DFT results

a chalcopyrite BeSiAs₂(101) slab was studied in r2SCAN+rVV10, where its E_surf equals 1.22 J/m^2.
a tetragonal AgZn₂AlSe₄(103) slab [I4̄] was studied in r2SCAN+rVV10, where its E_surf equals 0.60 J/m^2.
orthorhombic GdMgRuB₆ [Pbam] was studied in HSE, where its calculated band gap equals 0.53 eV.
orthorhombic BaY₂O₄ [Pnma] was studied in r²SCAN, where its mean refractive index change per unit pressure equals 1.91 10⁻³ per GPa, its maximum stress-optic coefficient equals 1.33 per TPa, its maximum acousto-optic figure of merit M_2 for longitudinal waves equals 0.30 10⁻¹⁵ s³/kg and its Brillouin figure (n⁷p²/ρv)_max equals 21.5 10⁻⁹ m² s/kg.
Within r²SCAN, orthorhombic RhBe₂Al₄ [Cmcm] is found to have a calculated band gap of 0.00 eV.
The (100) surface of Ti5NbTe2 [P-4m2] was studied in r2SCAN+rVV10, where its E_surf equals 1.85 J/m^2.
tetragonal ordered ScGa₀.₄Al₂.₆ [P4/m] (spin-orbit: if heavy) was studied in phonons alone in r2SCAN, at 300 K, where its resistivity due to phonon scattering at 300 K, calculated with the r2SCAN functional and any correction for spin-orbit interaction equals 7.93 μΩ·cm and its electron mean free path λ at 300 K (r2SCAN, with any SOC correction) equals 19.2 nm.
Within r²SCAN, triclinic ordered LaTa₀.₅Nb₀.₅ON₂ [P1] is found to have a ρ_calc of 7.94 g cm⁻³, an energy relative to competing phases of 10 meV per atom and a cohesive energy of 6.89 eV atom⁻¹.
tetragonal Zr₄VSi₃ [I4/mcm] was studied in r²SCAN, where its largest site-resolved magnetic moment equals 1.42 μ_B, its saturation magnetisation μ_0M_s equals 0.00 T, its abs((N_↑ − N_↓)/(N_↑ + N_↓)) at E_F equals 0.00 % and its energy advantage of parallel spin alignment over the best alternative arrangement equals -47.9 meV per magnetic atom.
Within r2SCAN+rVV10, Sr15LaBi12Br4 [P2] is found to have a V/N of 36.5 Å^3/atom.
tetragonal ZnSb₂ [P4₁2₁2] (temperature: 300) was studied in r²SCAN, where its largest eigenvalue of κ_lat (r2SCAN, phonon BTE, T = 300 K) equals 7.07 W/m·K, its κ_L (avg., isotopically pure, 300 K, r2SCAN-BTE) equals 6.50 W/m·K, its four-phonon scattering fraction for heat-carrying modes at 300 K from the Boltzmann transport equation with r2SCAN equals 8.5 %, its phonon mean free path at 50% cumulative lattice thermal conductivity at 300 K (BTE, r2SCAN) equals 188.8 nm, its r2SCAN phonon thermal conductivity in the a direction at 300 K from Boltzmann transport theory equals 7.07 W/m·K and its κ_L along b at 300 K (r2SCAN, phonon BTE) equals 7.07 W/m·K.
Within HSE, BeGeN2 [Pna21] is found to have a calculated smallest direct band-gap energy E_g,dir of 5.10 eV, a calculated band gap including spin-orbit coupling of 5.09 eV, a ρ_calc of 4.99 g cm⁻³ and an energy relative to competing phases of -150 meV per atom. When BeGeN2 (Pmc21) is measured, the band gap is 4.9 eV (powder, diffuse reflectance).